DFT results

Calculations on Na₃BiO₄ (P2/c) with hybrid DFT (HSE06) yield a volume of 13 Å³ per atom. Experimentally, it has a volume of 13.08 Å³/atom (diffraction).

Calculations on CaHfSiO₅ (C2/c) with DFT-PBE yield an energy of formation of -3.2 eV per atom.

Calculations on Cs₂PtF₆ (P3̄m1) with r²SCAN+rVV10 yield a volume of 18 Å³ per atom.

With r²SCAN+U, we obtain for cubic perovskite AgCoF₃ an energy of formation of -1.8 eV per atom.

With DFT-PBE, we obtain for Pd₅Pt₂Pb (P4/mmm) a density of 14.38 g/cm³, an energy above competing phases of 38 meV/atom, a cohesive energy of 4.19 eV/atom and a states at Fermi level of 1.19 per eV per atom.

With hybrid DFT (HSE06), we obtain for Li2SnF6 (P-31m) a calculated least direct gap of 7.90 eV.

With r²SCAN+U, we obtain for Ni₂Fe₃F₁₂ (P2) a density of 4.29 g/cm³ and an energy above competing phases of 65 meV/atom.

Calculations on Ba2BiAt (Fd-3m) with r²SCAN+rVV10 yield an energy of formation of -1.5 eV per atom.

With hybrid DFT (HSE06), we obtain for merwinite (Ca₃MgSi₂O₈) a net moment of 0.0 μB per atom.

With HSEsol, we obtain for Cs₂ZnBr₄ (Pnma) a calculated least direct gap of 5.06 eV, a density of 4.10 g/cm³ and an energy above competing phases of -18 meV/atom.

With DFT (r2SCAN), we obtain for LiAgZr₂F₁₁ (C2/m) a net moment of 0.0 μB per atom.

Calculations on NiTcO₃ (R3c) with r²SCAN+rVV10 yield a density of 6.62 g/cm³, an energy above competing phases of 30 meV/atom and a cohesive energy of 5.51 eV/atom.

With DFT-PBE, we obtain for CsGeI₃ (R3m) (compare: elements) a volume in PBE of 45.78 Å³ per atom and a formation energy in PBE of -0.852 eV per atom. In the lab, CsGeI3 (R3m) shows a volume of 42.79 Å³/atom (293 K, diffraction).

Calculations on Li₂MnBr₄ (I4₁/amd) with r²SCAN+U+rVV10 yield a volume of 23 Å³ per atom.

With DFT (r2SCAN), we obtain for CoNi₆Pd (P4/mmm) a magnetisation of 0.88 T.

With DFT (r2SCAN), we obtain for CsLiAs₂O₆ (P1) a density of 3.83 g/cm³ and a cohesive energy of 4.16 eV/atom.